DFT results

Task: estimate the rev-vdW-DF2 result for ordered Si2.5Ge0.5P4 [Cc, No. 9] (remark: doubtful: it includes the strain energy of another functional's geometry).
Answer: energy relative to the composition-weighted average of Si3P4 and Ge3P4 in their P31c forms 2.911 meV per atom

Task: estimate the optB86b-vdW result for ordered Hf0.25Zr0.75B [Cm, No. 8] (remark: doubtful: it includes the strain energy of another functional's geometry).
Answer: energy relative to the composition-weighted average of HfB and ZrB in their Cmcm forms 2.500 meV per atom

Task: estimate the BEEF-vdW result for KVCl6 [R-3] (remark: doubtful).
Answer: electron band mass 3.49 m_e

Experiment gives unstrained Fe3Si (Fm-3m) a band gap of 0 eV (metallic, no gap).
Task: estimate the HSE06 result for Fe3Si (triiron silicide) [Fm-3m, No. 225] (under uniaxial strain of -2.4% in the [001] direction, other dimensions fixed).
Answer: calculated energy gap 0.0 eV

Task: estimate the r2SCAN+SOC result for AlZrZn2 [P4/mmm, No. 123].
Answer: ΔEf -0.2 eV per atom

Q: What does PET-OMAD-S (machine-learned potential) give for CuIn2AsTe2 [I-4m2, No. 119]?
A: The ΔEf is -0.2 eV per atom.

Task: estimate the r2SCAN result for VSiGe [P3_212, No. 153].
Answer: density of states N(E) averaged over approximately EF ± 0.2 eV 0.535 states/eV per atom

Q: What does r2SCAN give for CsRb2AuC4N4 [Cc, No. 9]?
A: The electron band mass is 2.31 m_e.

As measured, LiNbO2 (P63/mmc) has a volume of 9.66 Å³/atom (diffraction).
Task: estimate the LDA result for layered lithium niobite.
Answer: atomic volume 9 A^3/atom

Task: estimate the r2SCAN result for Mg5SSeTe3 [R3m, No. 160] (uniaxial strain ∥ [0001]: +1.6%).
Answer: average Poisson strain -0.441 %

Q: What does TM give for Ga2AlAsBi2 [P3m1, No. 156]?
A: The atomic volume is 28 A^3/atom.

Q: What does OFR2 give for TaNbCuNi [P4mm]?
A: The density of states N(E) averaged over approximately EF ± 0.2 eV is 0.613 states/eV per atom and the mean magnitude of the group velocity on the Fermi surface is 3.112 10⁵ m/s.

Q: What does r2SCAN give for CsGaTe2 [P-1, No. 2]?
A: The orientationally averaged effective hole mass (harmonic average) is 1.442 m_e, the Hill-averaged shear modulus GH is 3.94 GPa, the polycrystalline Young's modulus (Hill) is 10.58 GPa, the energy difference ΔE with respect to the C2/c phase is 1.65 meV per atom and the Poisson's ratio (Voigt–Reuss–Hill average) is 0.344.

Q: What does LAK give for HfPd2Al [P63/mmc]?
A: The density of states N(E) averaged over approximately EF ± 0.4 eV is 0.460 states/eV per atom and the energy difference ΔE with respect to the Fm-3m phase is 16.02 meV per atom.

Q: What does MACE-MPA-0 (machine-learned potential) give for ordered Zr0.75Hf0.25Al2 [P3m1, No. 156]?
A: The Hill-averaged shear modulus GH is 82.70 GPa, the polycrystalline Young's modulus (Hill) is 207.3 GPa, the elastic constant C11 is 257.5 GPa, the elastic constant C12 is 82.27 GPa, the elastic constant C13 is 84.34 GPa and the elastic constant C33 is 242.6 GPa.

Q: What does PET-OMat-S (machine-learned potential) give for Ti4CuInN2 [P-6m2, No. 187] (remark: without LO-TO splitting)?
A: The highest Γ-point phonon frequency is 583 cm^-1.

Q: What does MS2 give for SnH4 (tin(IV) hydride) [C2/c, No. 15] (under 8 GPa)?
A: The calculated min. direct gap is 4.016 eV.

Task: estimate the optB88-vdW result for BaSrZnCd3Al2Si2 [P1, No. 1] (remark: doubtful: it includes the strain energy of another functional's geometry).
Answer: ΔEf -0.3 eV per atom

Q: What does HSE06 give for Na2CdSiS3Te [Cm, No. 8]?
A: The ΔEf is -0.9 eV per atom.

Task: estimate the r2SCAN-L result for VNb2TaC4 [Pmmm, No. 47].
Answer: ΔEf -0.6 eV per atom

Task: estimate the HSE06 result for K2Y2Se3S [Cm, No. 8] (remark: doubtful: it includes the strain energy of another functional's geometry).
Answer: energy relative to the composition-weighted average of KYS2 and KYSe2 in their P-3m1 forms 4.471 meV per atom

Q: What does PET-OMat-S (machine-learned potential) give for ScGa5N6 [P-4m2, No. 115]?
A: The B0 is 158 GPa.

Q: What does HSE06 give for Sc3Al [I4/mmm, No. 139] (in the Sc3Ga lattice)?
A: The calculated energy gap is 0.0 eV.

Task: estimate the HSE06 result for Sc2Te [P6_3mc, No. 186].
Answer: frequency of the lowest Γ-point optical mode (negative values denote imaginary frequencies) 50.48 cm^-1

Task: estimate the HSE06 result for Al3InN2PAs [P1, No. 1].
Answer: atomic volume 16 A^3/atom

Task: estimate the r2SCAN+D3(BJ) result for ordered WS0.75Se1.25 [P3m1, No. 156] (under biaxial strain of +2.4% in the (0001) plane).
Answer: energy relative to the unstrained structure 17.84 meV per atom and direction-averaged in-plane stress σip (positive for tension) 5.876 GPa

As measured, unstrained AlP (zincblende, F-43m) has an electron mobility of 80 cm²/(V s) (300 K, intrinsic).
Task: estimate the PBEsol on HSE06 bands + SOC result for zinc blende aluminum monophosphide (under biaxial strain of +0.5% in the (110) plane).
Answer: spherically averaged electron mobility μn (300 K) 533.9 cm² V⁻¹ s⁻¹, mean μe in the strained plane at 300 K 556.3 cm² V⁻¹ s⁻¹, μn (300 K, normal to strain plane) 488.9 cm² V⁻¹ s⁻¹, isotropically averaged hole mobility (T = 300 K) 137.6 cm² V⁻¹ s⁻¹, hole mobility at 300 K averaged over directions in the strained plane 81.09 cm² V⁻¹ s⁻¹ and p-type carrier mobility at 300 K, perpendicular to the plane of applied strain 250.5 cm² V⁻¹ s⁻¹

Q: What does PET-MAD-S 1.6 (machine-learned potential) give for Ra2YMoO6 [Fm-3m, No. 225] (under biaxial strain of -0.75% in the (001) plane)?
A: The atomic volume is 15 A^3/atom.

Q: What does PBEsol give for MgYNO [Pmc2_1, No. 26]?
A: The B0 is 117 GPa.

In the lab, VPt (P4/mmm) shows a = 2.694, c = 3.88 Å (diffraction).
Task: estimate the r2SCAN result for L10 VPt.
Answer: a-axis lattice constant 2.684 Å, unit cell dimension c 3.887 Å, density 14.59 g/cc and nearest-neighbor distance averaged over all atoms 2.684 Å

Task: estimate the PET-OMat-S (machine-learned potential) result for Nb6CN5 [R32, No. 155].
Answer: atomic volume 11 A^3/atom

Task: estimate the PBEsol result for BaSr3AsSbBr2 [Pm, No. 6] (remark: doubtful).
Answer: electron band mass 0.39 m_e